According to r2SCAN meta-GGA, Tl2Si2O7 (P4_12_12) has a net magnetic moment of 0.0 μB per atom.
According to r2SCAN+rVV10, CsGaC7Sb2 (C2/m) has a formation energy of -0.1 eV per atom.
At the r2SCAN meta-GGA level, Na5CuP2 (P6_3/mmc) shows a formation energy of -0.5 eV per atom.
At the r2SCAN meta-GGA level, the (001) surface of BaSi2O5 (C2/c) shows an ionization potential of 4.9 eV.
At the r2SCAN meta-GGA level, Ti4Ir2C3 (P-3m1) shows a formation energy of -0.8 eV per atom.
At the RPA on RPBE's orbitals, for r2SCAN's lowest face level, LiRuAl2 (P4/mmm) shows a surface energy by the RPA of 1.06 J/m².
According to the study of doping limits (r2SCAN, against HSE06's band edges), K2TaNbO6 (Cm) has a n-type doping limit below the conduction-band bottom of -0.87 eV.
According to r2SCAN+rVV10, Ta4SiTe4 (P4/m) (no spin) has a volume of 29 Å³ per atom. In experiments on Ta4SiTe4 (Pbam), the volume is 25.67 Å³/atom (diffraction).